| formula | space group | case | method | result | experiment |
|---|---|---|---|---|---|
| Nb7Ru | I4/mmm | - | HISS | calculated E_gap 0.00 eV | - |
| N | P63/mmc | +2% biaxial strain in the (0001) plane | TASK | calculated smallest direct gap 8.529 eV | N2 (Pa-3): optical gap = 8.5 eV (film, 6 K, VUV absorption) |